ZnCr2O4 (space group Fd-3m, cubic) | PBE | volume per atom 11 A^3/atom; vs measured: volume = 10.32 Å³/atom (298 K, diffraction)
W2Re5B4 (space group R-3m, rhombohedral) | PBE | volume per atom 12 A^3/atom
YbB2C2 (space group P4/mbm, tetragonal) | r2SCAN | volume per atom 10 A^3/atom
Pb2FeO2(PO4) (space group Cmcm, orthorhombic) | r2SCAN+U | volume per atom 15 A^3/atom
CH3PCl3 (space group P1, triclinic) | r2SCAN | volume per atom 20 A^3/atom
K2FeBr4 (space group I-42m, tetragonal) | r2SCAN+U+rVV10 | volume per atom 46 A^3/atom
SOCl2·H2O (space group P21, monoclinic) | r2SCAN+D4 | volume per atom 17 A^3/atom
K2O2 (space group P63/mmc, hexagonal) | PBE | volume per atom 19 A^3/atom; vs measured: K2O2 (Cmce): volume = 19.10 Å³/atom (diffraction)
MgAl2S4 (space group I-4, tetragonal) | HSEsol | volume per atom 22 A^3/atom; vs measured: MgAl2S4 (Pnma): volume = 19.10 Å³/atom (diffraction)
KBiTi2O6 (space group Pmm2) | r2SCAN | volume per atom 13 A^3/atom
CoMnFe2O6 (space group R3, rhombohedral) | r2SCAN | volume per atom 10 A^3/atom
Ta16PdSe2 (space group I4/mmm, tetragonal), spin-restricted | r2SCAN+rVV10 | volume per atom 18 A^3/atom
CsNaHgCl4 (space group I-4, tetragonal) | HSEsol | volume per atom 34 A^3/atom
LiBaMnAs2 (space group I-4m2, tetragonal) | r2SCAN | volume per atom 23 A^3/atom
CsNa2Pb2Cl7 (space group I4/mmm, tetragonal) | PBEsol | volume per atom 30 A^3/atom
Gd3Sn (space group Pm-3m, cubic) | r2SCAN | volume per atom 29 A^3/atom
Lu3AuN (space group Pm-3m) | PBE | volume per atom 20 A^3/atom
RbNiO2 (space group C2/m) | r2SCAN | volume per atom 13 A^3/atom
LiMn6Sn6 (space group P6/mmm, hexagonal) | r2SCAN | volume per atom 19 A^3/atom
C5H2NBr3Cl2 (space group P1, triclinic), spin-restricted | r2SCAN+D4 | volume per atom 19 A^3/atom
TlAgSe (space group Pnma) | r2SCAN | volume per atom 25 A^3/atom; vs measured: volume = 25.11 Å³/atom (diffraction)
BaAg2SnS4 (space group I222, orthorhombic) | HSE06 | volume per atom 26 A^3/atom; vs measured: volume = 24.78 Å³/atom (diffraction)
NaNbN2 (space group P63/mmc, hexagonal) | r2SCAN | volume per atom 12 A^3/atom
HfPdGe (space group Pnma, orthorhombic) | r2SCAN | volume per atom 17 A^3/atom